DFT results

SnBrF in Pnma / r²SCAN+rVV10 / ω_max(Γ) without LO-TO splitting 425 cm⁻¹ / frequency of the most intense Raman mode in the 120–400 cm⁻¹ range 148 cm⁻¹ / Raman scattering efficiency of the strongest peak in the 120–400 cm⁻¹ range 1077.7 10⁻⁹ per cm and steradian / combined scattering efficiency of all Raman peaks from 120 to 400 cm⁻¹ (longitudinal optical phonons omitted) 2117.2 10⁻⁹ per cm and steradian / peak area of the strongest Raman mode in the 120–400 cm⁻¹ region normalized to the area of the entire spectrum 33 %
K2PaSbO6 in Fm-3m, no. 225 / r²SCAN+rVV10 / ω_max(Γ) without LO-TO splitting 820 cm⁻¹ / frequency of the most intense Raman mode in the 120–400 cm⁻¹ range 377 cm⁻¹ / Raman scattering efficiency of the strongest peak in the 120–400 cm⁻¹ range 12.4 10⁻⁹ per cm and steradian / combined scattering efficiency of all Raman peaks from 120 to 400 cm⁻¹ (longitudinal optical phonons omitted) 18.4 10⁻⁹ per cm and steradian / peak area of the strongest Raman mode in the 120–400 cm⁻¹ region normalized to the area of the entire spectrum 7 %
ScAuSi in P-6m2, no. 187 / DFT-r2SCAN / ω_max(Γ) without LO-TO splitting 323 cm⁻¹ / wavenumber of the softest optical phonon 86 cm⁻¹ / root-mean-square vibrational frequency 209 cm⁻¹
fergusonite lanthanum orthoniobate / DFT-r2SCAN / ω_max(Γ) without LO-TO splitting 803 cm⁻¹ / frequency of the most intense Raman mode in the 120–400 cm⁻¹ range 321 cm⁻¹ / Raman scattering efficiency of the strongest peak in the 120–400 cm⁻¹ range 257.9 10⁻⁹ per cm and steradian / combined scattering efficiency of all Raman peaks from 120 to 400 cm⁻¹ (longitudinal optical phonons omitted) 704.2 10⁻⁹ per cm and steradian / peak area of the strongest Raman mode in the 120–400 cm⁻¹ region normalized to the area of the entire spectrum 19 % [measured: highest zone-centre phonon = 803 cm⁻¹ (at room temperature, by Raman spectroscopy, on a polycrystal)]
HgAlCl4 in P-1, no. 2 / r²SCAN+rVV10 / ω_max(Γ) without LO-TO splitting 518 cm⁻¹ / Raman scattering efficiency of the strongest peak in the 120–400 cm⁻¹ range 191.7 10⁻⁹ per cm and steradian / combined scattering efficiency of all Raman peaks from 120 to 400 cm⁻¹ (longitudinal optical phonons omitted) 657.5 10⁻⁹ per cm and steradian / peak area of the strongest Raman mode in the 120–400 cm⁻¹ region normalized to the area of the entire spectrum 15 %
K2TiF6 in P-3m1 / DFT-r2SCAN / ω_max(Γ) without LO-TO splitting 605 cm⁻¹ / frequency of the most intense Raman mode in the 120–400 cm⁻¹ range 286 cm⁻¹ / Raman scattering efficiency of the strongest peak in the 120–400 cm⁻¹ range 31.4 10⁻⁹ per cm and steradian / combined scattering efficiency of all Raman peaks from 120 to 400 cm⁻¹ (longitudinal optical phonons omitted) 54.4 10⁻⁹ per cm and steradian / peak area of the strongest Raman mode in the 120–400 cm⁻¹ region normalized to the area of the entire spectrum 25 % [measured: highest zone-centre phonon = 614 cm⁻¹ (trigonal, powder, Raman and INS)]
Hg2SnF6 in P-1 / r²SCAN+rVV10 / ω_max(Γ) without LO-TO splitting 570 cm⁻¹ / frequency of the most intense Raman mode in the 120–400 cm⁻¹ range 194 cm⁻¹ / Raman scattering efficiency of the strongest peak in the 120–400 cm⁻¹ range 203.1 10⁻⁹ per cm and steradian / combined scattering efficiency of all Raman peaks from 120 to 400 cm⁻¹ (longitudinal optical phonons omitted) 512.1 10⁻⁹ per cm and steradian / peak area of the strongest Raman mode in the 120–400 cm⁻¹ region normalized to the area of the entire spectrum 20 %
NaLiNb2O6 in R3 / r²SCAN+rVV10 / ω_max(Γ) without LO-TO splitting 908 cm⁻¹ / frequency of the most intense Raman mode in the 120–400 cm⁻¹ range 253 cm⁻¹ / Raman scattering efficiency of the strongest peak in the 120–400 cm⁻¹ range 916.8 10⁻⁹ per cm and steradian / combined scattering efficiency of all Raman peaks from 120 to 400 cm⁻¹ (longitudinal optical phonons omitted) 4034.6 10⁻⁹ per cm and steradian / peak area of the strongest Raman mode in the 120–400 cm⁻¹ region normalized to the area of the entire spectrum 15 %
ordered CaZr0.25Ti0.75O3 in R3, no. 146 / DFT-r2SCAN / ω_max(Γ) without LO-TO splitting 825 cm⁻¹ / frequency of the most intense Raman mode in the 120–400 cm⁻¹ range 241 cm⁻¹ / Raman scattering efficiency of the strongest peak in the 120–400 cm⁻¹ range 538.9 10⁻⁹ per cm and steradian / combined scattering efficiency of all Raman peaks from 120 to 400 cm⁻¹ (longitudinal optical phonons omitted) 2558.4 10⁻⁹ per cm and steradian / peak area of the strongest Raman mode in the 120–400 cm⁻¹ region normalized to the area of the entire spectrum 15 %
TlSb(AsO4)2 in P-3 / DFT-r2SCAN / ω_max(Γ) without LO-TO splitting 966 cm⁻¹ / frequency of the most intense Raman mode in the 700–1400 cm⁻¹ range 966 cm⁻¹ / Raman scattering efficiency of the strongest peak in the 700–1400 cm⁻¹ range 173.3 10⁻⁹ per cm and steradian / combined scattering efficiency of all Raman peaks from 700 to 1400 cm⁻¹ (longitudinal optical phonons omitted) 224.4 10⁻⁹ per cm and steradian / peak area of the strongest Raman mode in the 700–1400 cm⁻¹ region normalized to the area of the entire spectrum 18 %
SrIrGe3 in I4mm / DFT-r2SCAN / ω_max(Γ) without LO-TO splitting 235 cm⁻¹ / wavenumber of the softest optical phonon 99 cm⁻¹ / Sr vibrational wavenumber (in phase with its own images) 119 cm⁻¹
rubidium chlorate in R3m, no. 160 / DFT-r2SCAN / ω_max(Γ) without LO-TO splitting 945 cm⁻¹ / frequency of the most intense Raman mode in the 700–1400 cm⁻¹ range 938 cm⁻¹ / Raman scattering efficiency of the strongest peak in the 700–1400 cm⁻¹ range 114.2 10⁻⁹ per cm and steradian / combined scattering efficiency of all Raman peaks from 700 to 1400 cm⁻¹ (longitudinal optical phonons omitted) 156.4 10⁻⁹ per cm and steradian / peak area of the strongest Raman mode in the 700–1400 cm⁻¹ region normalized to the area of the entire spectrum 44 %
BaGe2Cl6 in P-3, no. 147 / r²SCAN+rVV10 / ω_max(Γ) without LO-TO splitting 288 cm⁻¹
scheelite-type calcium selenate / r²SCAN+rVV10 / ω_max(Γ) without LO-TO splitting 869 cm⁻¹ / frequency of the most intense Raman mode in the 120–400 cm⁻¹ range 385 cm⁻¹ / Raman scattering efficiency of the strongest peak in the 120–400 cm⁻¹ range 42.7 10⁻⁹ per cm and steradian / combined scattering efficiency of all Raman peaks from 120 to 400 cm⁻¹ (longitudinal optical phonons omitted) 105.0 10⁻⁹ per cm and steradian / peak area of the strongest Raman mode in the 120–400 cm⁻¹ region normalized to the area of the entire spectrum 8 %
CsPaF6 in R-3, no. 148 / DFT-r2SCAN / ω_max(Γ) without LO-TO splitting 592 cm⁻¹ / frequency of the most intense Raman mode in the 120–400 cm⁻¹ range 204 cm⁻¹ / Raman scattering efficiency of the strongest peak in the 120–400 cm⁻¹ range 33.4 10⁻⁹ per cm and steradian / combined scattering efficiency of all Raman peaks from 120 to 400 cm⁻¹ (longitudinal optical phonons omitted) 57.4 10⁻⁹ per cm and steradian / peak area of the strongest Raman mode in the 120–400 cm⁻¹ region normalized to the area of the entire spectrum 26 %
cesium strontium iodide in Cmcm, no. 63 / r²SCAN+rVV10 / ω_max(Γ) without LO-TO splitting 137 cm⁻¹ / frequency ω of the phonon with the highest Raman intensity 87 cm⁻¹ / differential Raman cross-section per unit volume of the most intense peak above 50 cm⁻¹ 40.0 10⁻⁹ per cm and steradian / total Raman dS/dΩ (non-LO modes with ω > 50 cm⁻¹) 62.8 10⁻⁹ per cm and steradian / area fraction of the most intense Raman band among all bands above 50 cm⁻¹ (excluding longitudinal modes) 64 %
CaPd5 in P6/mmm / DFT-r2SCAN / ω_max(Γ) without LO-TO splitting 273 cm⁻¹ / wavenumber of the softest optical phonon 54 cm⁻¹ / Ca vibrational wavenumber (in phase with its own images) 132 cm⁻¹
LiSrH2I in Cmcm, no. 63 / DFT-r2SCAN / ω_max(Γ) without LO-TO splitting 1027 cm⁻¹ / wavenumber of the most intense infrared absorption band 896 cm⁻¹ / ratio of strongest-line to total infrared intensity (I_max/I_tot) 28 % / maximum IR mode intensity 1789 km/mol per formula unit / summed intensity of all IR-active modes per unit volume 60.06 km/mol per Å³
ZrGeO4 in I41/a / DFT-r2SCAN / ω_max(Γ) without LO-TO splitting 794 cm⁻¹ / frequency of the most intense Raman mode in the 120–400 cm⁻¹ range 373 cm⁻¹ / Raman scattering efficiency of the strongest peak in the 120–400 cm⁻¹ range 129.2 10⁻⁹ per cm and steradian / combined scattering efficiency of all Raman peaks from 120 to 400 cm⁻¹ (longitudinal optical phonons omitted) 223.4 10⁻⁹ per cm and steradian / peak area of the strongest Raman mode in the 120–400 cm⁻¹ region normalized to the area of the entire spectrum 26 % [measured: highest zone-centre phonon = 802 cm⁻¹ (powder, Raman spectroscopy)]
KGdIrH6 in F-43m, no. 216 / DFT-r2SCAN / ω_max(Γ) without LO-TO splitting 1848 cm⁻¹ / wavenumber of the softest optical phonon 86 cm⁻¹ / H vibrational wavenumber (in phase with its own images) 1166 cm⁻¹
NaAlP2S6 in P-31c, no. 163 / r²SCAN+rVV10 / ω_max(Γ) without LO-TO splitting 572 cm⁻¹ / frequency of the most intense Raman mode in the 120–400 cm⁻¹ range 380 cm⁻¹ / Raman scattering efficiency of the strongest peak in the 120–400 cm⁻¹ range 1602.3 10⁻⁹ per cm and steradian / combined scattering efficiency of all Raman peaks from 120 to 400 cm⁻¹ (longitudinal optical phonons omitted) 3276.9 10⁻⁹ per cm and steradian / peak area of the strongest Raman mode in the 120–400 cm⁻¹ region normalized to the area of the entire spectrum 45 %
NaLaMgTeO6 in R3, no. 146 / DFT-r2SCAN / ω_max(Γ) without LO-TO splitting 765 cm⁻¹ / frequency ω of the phonon with the highest Raman intensity 765 cm⁻¹ / differential Raman cross-section per unit volume of the most intense peak above 50 cm⁻¹ 170.6 10⁻⁹ per cm and steradian / total Raman dS/dΩ (non-LO modes with ω > 50 cm⁻¹) 391.1 10⁻⁹ per cm and steradian / area fraction of the most intense Raman band among all bands above 50 cm⁻¹ (excluding longitudinal modes) 44 %
YRh2Zn3 in P6/mmm, no. 191 / DFT-r2SCAN / ω_max(Γ) without LO-TO splitting 261 cm⁻¹ / wavenumber of the softest optical phonon 93 cm⁻¹ / Y vibrational wavenumber (in phase with its own images) 111 cm⁻¹
Li2Ca2(CO3)3 in R3, no. 146 / DFT-r2SCAN / ω_max(Γ) without LO-TO splitting 1446 cm⁻¹ / wavenumber of the most intense infrared absorption band 1421 cm⁻¹ / ratio of strongest-line to total infrared intensity (I_max/I_tot) 61 % / maximum IR mode intensity 6858 km/mol per formula unit / summed intensity of all IR-active modes per unit volume 62.73 km/mol per Å³
CaNiBN in P4/nmm, no. 129 / DFT-r2SCAN / ω_max(Γ) without LO-TO splitting 1271 cm⁻¹ / wavenumber of the softest optical phonon 143 cm⁻¹ / root-mean-square vibrational frequency 456 cm⁻¹
rhenium disilicide in I4/mmm, no. 139 / DFT-r2SCAN / ω_max(Γ) without LO-TO splitting 428 cm⁻¹ / wavenumber of the softest optical phonon 245 cm⁻¹ / root-mean-square vibrational frequency 266 cm⁻¹
Ti3Be2C2N2 in R-3m, no. 166 / DFT-r2SCAN / ω_max(Γ) without LO-TO splitting 769 cm⁻¹ / wavenumber of the softest optical phonon 172 cm⁻¹ / root-mean-square vibrational frequency 488 cm⁻¹
TeO2 in P-421m / DFT-r2SCAN / ω_max(Γ) without LO-TO splitting 790 cm⁻¹ / frequency of the most intense Raman mode in the 120–400 cm⁻¹ range 385 cm⁻¹ / Raman scattering efficiency of the strongest peak in the 120–400 cm⁻¹ range 334.4 10⁻⁹ per cm and steradian / combined scattering efficiency of all Raman peaks from 120 to 400 cm⁻¹ (longitudinal optical phonons omitted) 431.3 10⁻⁹ per cm and steradian / peak area of the strongest Raman mode in the 120–400 cm⁻¹ region normalized to the area of the entire spectrum 23 % [measured: TeO2 (alpha-TeO2 tetragonal, P41212): highest zone-centre phonon = 784 cm⁻¹ (single crystal, polarized Raman)]
TlAlW2O8 in P-3m1, no. 164 / DFT-r2SCAN / ω_max(Γ) without LO-TO splitting 1046 cm⁻¹ / frequency of the most intense Raman mode in the 120–400 cm⁻¹ range 380 cm⁻¹ / Raman scattering efficiency of the strongest peak in the 120–400 cm⁻¹ range 142.7 10⁻⁹ per cm and steradian / combined scattering efficiency of all Raman peaks from 120 to 400 cm⁻¹ (longitudinal optical phonons omitted) 248.1 10⁻⁹ per cm and steradian / peak area of the strongest Raman mode in the 120–400 cm⁻¹ region normalized to the area of the entire spectrum 33 %
gamma-SnF2 in P41212 / r²SCAN+rVV10 / ω_max(Γ) without LO-TO splitting 448 cm⁻¹ / frequency of the most intense Raman mode in the 120–400 cm⁻¹ range 368 cm⁻¹ / Raman scattering efficiency of the strongest peak in the 120–400 cm⁻¹ range 104.9 10⁻⁹ per cm and steradian / combined scattering efficiency of all Raman peaks from 120 to 400 cm⁻¹ (longitudinal optical phonons omitted) 156.3 10⁻⁹ per cm and steradian / peak area of the strongest Raman mode in the 120–400 cm⁻¹ region normalized to the area of the entire spectrum 27 %
LaRu3Si2 in P6/mmm, no. 191 / DFT-r2SCAN / ω_max(Γ) without LO-TO splitting 444 cm⁻¹ / wavenumber of the softest optical phonon 65 cm⁻¹ / La vibrational wavenumber (in phase with its own images) 78 cm⁻¹
YCu2Ge2 in I4/mmm, no. 139 / DFT-r2SCAN / ω_max(Γ) without LO-TO splitting 262 cm⁻¹ / wavenumber of the softest optical phonon 65 cm⁻¹ / Y vibrational wavenumber (in phase with its own images) 120 cm⁻¹